rVV10 gives CoMn₂S₂O₄ (Cm) ([010] axis strained uniaxially by +0.8%) an average volume per atom of 13.1 Å3/atom. PBEsol predicts that CoPdCu4Zn6 (I4/mmm) has an average volume per atom of 12.4 Å3/atom. PET-MAD-S 1.6 (machine-learned potential) gives In₂O₃ (Cmc2₁) (-3% biaxial strain parallel to (001)) an average volume per atom of 18.2 Å3/atom. When unstrained In2O3 (R-3c) is measured, the volume is 12.61 Å³/atom (diffraction). r2SCAN gives RhAg2Cu3 (P3m1) an average volume per atom of 14.0 Å3/atom. SevenNet-l3i5 (machine-learned potential) predicts that K3MgZn2Sb3O12 (C2) has an average volume per atom of 19.9 Å3/atom. SevenNet-l3i5 (machine-learned potential) gives NiCoFe (Amm2) an average volume per atom of 10.7 Å3/atom. PET-OMat-S (machine-learned potential) gives NiAu₃Nb (C2/c) an average volume per atom of 16.5 Å3/atom. MACE-MPA-0 (machine-learned potential) predicts that Ge2Sn2SeTe3 (C2/m) has an average volume per atom of 28.6 Å3/atom. vdW-DF-cx predicts that Al₂CrNb₃C₂ (P3m1) has an average volume per atom of 13.7 Å3/atom. HSE06 predicts that Co₂Ti₅ (C2/c) (pressure: 5 GPa) (remark: doubtful: the cell's symmetry or starting geometry may have kept it from a lower structure) has an average volume per atom of 14.6 Å3/atom. PBEsol predicts that Al3Ga4N4As3 (Imm2) has an average volume per atom of 15.4 Å3/atom. r2SCAN predicts that PdNiY₂As₂ (Pmc2₁) ([010] axis strained uniaxially by -0.8%) has an average volume per atom of 19.1 Å3/atom.